Simulation summary

compound, symmetry, experiment, functional, result
Ge3TeSe2, #156, -, HSE06, computed least direct gap 0.82 eV; computed band gap with spin-orbit coupling 0.56 eV; computed least direct gap with spin-orbit coupling 0.80 eV
C13H17N3O, Cc, -, r2SCAN+rVV10, computed least direct gap 4.54 eV
KVO2(SeO4)·H2O, P21/c, -, HSE06, computed least direct gap 4.55 eV; computed band gap with spin-orbit coupling 4.49 eV
K3La(BO3)2, #58, -, HSE06, computed least direct gap 4.69 eV; computed band gap with spin-orbit coupling 4.69 eV
TaHS2, R3m, -, HSE06, computed least direct gap 2.91 eV; computed band gap with spin-orbit coupling 2.66 eV; computed least direct gap with spin-orbit coupling 2.88 eV
SrTiO3, #74, "SrTiO3 (cubic perovskite): smallest direct gap 3.75 eV (298 K, Gamma-Gamma); SrTiO3 (perovskite, Pm-3m): band gap 3.25 eV (ellipsometry)", GW (G₀W₀@r2SCAN), computed least direct gap 3.66 eV; quasiparticle weight at valence top 0.74; quasiparticle weight at conduction bottom 0.75; computed band gap with spin-orbit coupling 3.65 eV; computed least direct gap with spin-orbit coupling 3.65 eV
FeZrI6, #162, -, HSE06, computed least direct gap 2.66 eV; computed band gap with spin-orbit coupling 2.37 eV
MgMoPoO6, #18, -, HSE06, computed least direct gap 4.31 eV; computed band gap with spin-orbit coupling 4.04 eV; computed least direct gap with spin-orbit coupling 4.14 eV
AuSeBr, #62, -, r2SCAN+rVV10, computed least direct gap 1.15 eV; computed band gap with spin-orbit coupling 0.80 eV
FeBeSi, #107, -, HSE06, computed least direct gap 2.10 eV; computed band gap with spin-orbit coupling 1.52 eV
Ba2AlRuO6, #166, -, HSE06, computed least direct gap 2.60 eV
Na4IrO5, #2, -, r2SCAN, computed least direct gap 1.03 eV; computed band gap with spin-orbit coupling 0.81 eV
CsYCdSe3, #63, "optical gap 2.54 eV (for light along the 11.1 Å axis, at an unstated temperature, by optical absorption, on a single crystal)", r2SCAN+rVV10, computed least direct gap 2.68 eV
C10H18Cl2O2, #4, -, HSE06, computed least direct gap 6.54 eV; computed band gap with spin-orbit coupling 6.47 eV
V2MoO8, #35, -, HSE06, computed least direct gap 2.62 eV; computed band gap with spin-orbit coupling 2.12 eV
Mg2GaCr3S8, #166, -, HSE06, computed least direct gap 2.38 eV
KTiTaO5, #62, -, r2SCAN, computed least direct gap 3.66 eV; computed band gap with spin-orbit coupling 3.59 eV
In2Se3, #9, In2Se3 (phase not stated): smallest direct gap 1.42 eV (direct); In2Se3 (α): band gap 1.2 eV, HSE06, computed least direct gap 1.48 eV; computed band gap with spin-orbit coupling 1.44 eV
C18H16N6, #14, -, r2SCAN+rVV10, computed least direct gap 3.38 eV
K3Ac2NpS6, #12, -, HSE06, computed least direct gap 2.32 eV
Li2PaRuO6, R-3, -, HSE06, computed least direct gap 2.58 eV
Tl2NiO4, #46, -, HSE06, computed least direct gap 0.99 eV; computed band gap with spin-orbit coupling 0.84 eV
CaScSi3O8(OH), #2, -, HSE06, computed least direct gap 7.19 eV; computed band gap with spin-orbit coupling 7.19 eV
PtSbAs, #198, -, HSE06, computed least direct gap 0.78 eV; computed band gap with spin-orbit coupling 0.36 eV; computed least direct gap with spin-orbit coupling 0.80 eV